First-principles data

triclinic Ge₂SnSiO₈ in P1
functional: MACE-MPA-0 (machine-learned potential)
volume: 17.2 Å³/atom

Ga6AlInP8 in Pm
functional: PET-OMAD-S (machine-learned potential)
volume: 20.8 Å³/atom

GaYO3 in R-3c
functional: PBE
volume: 11.4 Å³/atom

face-centered cubic Ru
functional: SevenNet-0 (machine-learned potential)
volume: 13.9 Å³/atom
measured: Ru (P63/mmc): volume 13.55 Å³/atom (diffraction)